Calculated properties

| formula | space group | case | theory | remark | volume [Å³/atom] | experiment |
|---|---|---|---|---|---|---|
| PbAl₂ZrO₆ | No. 121 | - | PBEsol | - | 10.3 | - |
| CaCu5-type NdPt₅ | - | +2% uniaxial strain parallel to [0001] | SevenNet-l3i5 (machine-learned potential) | - | 19.0 | unstrained NdPt5 (P6/mmm): volume 18.12 Å³/atom (diffraction) |
| RuFe₂Pd | No. 123 | - | PBEsol | doubtful | 12.9 | - |
| InAl2P2As | Imm2 | - | LDA | - | 22.2 | - |
| SiGeO4 | P21/c | +1.5% biaxial strain in the (001) plane | PET-OMat-S (machine-learned potential) | - | 9.1 | - |
| HfSiO₄ | No. 216 | -1.6% (001) biaxial strain | SevenNet-l3i5 (machine-learned potential) | - | 23.2 | unstrained HfSiO4 (I41/amd): volume 10.73 Å³/atom (diffraction) |
| ZrPdS₄ | No. 10 | +2.4% (100) biaxial strain | LDA | - | 19.2 | - |
| YSc2In2N5 | R3m | - | PBE | - | 12.8 | - |
| ordered Ti₀.₂Zr₀.₈N | No. 71 | - | r2SCAN | - | 11.6 | - |
| MnP-type PtGe | No. 62 | - | r2SCAN | - | 16.4 | volume 16.08 Å³/atom (diffraction) |
| Mn₄HgPb | No. 187 | +1.2% (101̄0) biaxial strain | SevenNet-0 (machine-learned potential) | - | 18.4 | - |
| L10 NiFe | No. 123 | at 6 GPa | PBEsol | - | 10.5 | NiFe (P4/mmm) at ambient pressure: volume 11.49 Å³/atom (diffraction) |